CdCl2-type CoCl2 [R-3m], sheet, 2 layers
functional: LAK
magnetic moment: 1.00 μB per atom

MnFePdSi(110) [F-43m], 4.1 Å thick layer
functional: r2SCAN
magnetic moment: 1.54 μB per atom

CoFe [Cmmm], (010) surface, 10.0 Å film
functional: PBE
magnetic moment: 2.17 μB per atom

Fe (iron), film, in (001) orientation,, approximately 13 Å thick, with Ta on the outermost Fe sites
functional: PBEsol
magnetic moment: 1.65 μB per atom

Mn$_3$Co$_3$S$_2$O$_4$ [C2/m]
functional: r2SCAN
magnetic moment: 1.20 μB per atom

rhombohedral CrCl3 [R-3]
functional: r2SCAN+rVV10
magnetic moment: 0.75 μB per atom
measured: saturation moment per atom = 0.75 μB (rhombohedral low-temperature phase, in a saturating field, 2 K, magnetization)

TiVSi$_4$(001) [P2/c], 6.1 Å thick layer
functional: r2SCAN+rVV10
magnetic moment: 0.20 μB per atom

CrTaO$_4$ (chromium tantalate) [Cmmm], (100) face, 6.5 Å thick layer
functional: vdW-DF-C09
magnetic moment: 0.45 μB per atom

fcc cobalt
functional: PBE
magnetic moment: 1.63 μB per atom
measured: saturation moment per atom = 1.7 μB (fcc, approximate value)

NaCl-type gadolinium antimonide
functional: PBE
magnetic moment: 3.51 μB per atom

RuIrCo(11-20) [P3m1], 3.9 Å thick layer
functional: LDA
magnetic moment: 0.38 μB per atom

NiPO3 [C2/m], sheet, 1 layer
functional: LDA
remark: not the ground state
magnetic moment: 0.40 μB per atom

FeCo2, (0001) film, about 12 Å thick ({111} on the underlying cubic axes)
functional: PBEsol
magnetic moment: 1.98 μB per atom

Ni$_3$Fe, film, in (111) orientation,, approximately 8 Å thick, with Pt on the outermost Ni sites
functional: PBEsol
remark: doubtful
magnetic moment: 0.26 μB per atom

Fe$_2$PtNi(110) [Pmmm], 8.6 Å thick layer
functional: WC
magnetic moment: 1.72 μB per atom

Fe$_{14}$CoPd [Pm-3m]
functional: LAK
magnetic moment: 2.51 μB per atom

Mo8MnCoPt2Ni4 [I4/mmm]
functional: r2SCAN
magnetic moment: 0.11 μB per atom

MnVO$_4$ [Cmmm]
functional: RPBE
magnetic moment: 0.66 μB per atom

Pb$_2$FeTaO$_6$ (lead iron tantalate) [Fm-3m]
functional: PBE
remark: not the ground state
magnetic moment: 0.50 μB per atom

CeAuSb$_2$ [P4/nmm]
functional: PBEsol
magnetic moment: 0.12 μB per atom
measured: saturation moment per atom = 0.4125 μB (single crystal, in a saturating field, along c, 1.5 K, vibrating sample magnetometry up to 30 T)

Fe$_2$Co [Fmmm]
functional: PBEsol
magnetic moment: 2.23 μB per atom

IrCo$_2$(001) [C2/c], 6.3 Å thick layer
functional: PBE
magnetic moment: 1.27 μB per atom

ScMnNi$_2$P$_2$(010) [Pmc2$_1$], 6.9 Å thick layer
functional: r2SCAN
magnetic moment: 0.51 μB per atom

RuCoCuAl$_3$(010) [Amm2], 6.2 Å thick layer
functional: PBEsol
magnetic moment: 0.02 μB per atom

HfZrV$_2$S$_8$, 2D form
functional: BLYP
magnetic moment: 0.17 μB per atom

Nb4CrN5 [I4/mmm], (001) surface, 11.0 Å film
functional: PBEsol
remark: not the ground state; doubtful
magnetic moment: 0.30 μB per atom

tetrataenite (NiFe), (101) face, 10.1 Å thick layer
functional: PBEsol
magnetic moment: 1.64 μB per atom

Mn₂SeSO₈ [Amm2]
functional: r2SCAN
magnetic moment: 0.83 μB per atom

FeNi$_3$B$_4$(010) [Amm2], 5.7 Å thick layer
functional: PBE
magnetic moment: 0.15 μB per atom

Ba$_2$Fe$_4$P$_3$Br$_3$ [Amm2]
functional: LDA
magnetic moment: 0.81 μB per atom

CoAg(11-20) [P-6m2], 6.7 Å thick layer
functional: r2SCAN
magnetic moment: 0.92 μB per atom

WVO$_4$(100) [Cmmm], 13.3 Å thick layer
functional: PBE
magnetic moment: 0.29 μB per atom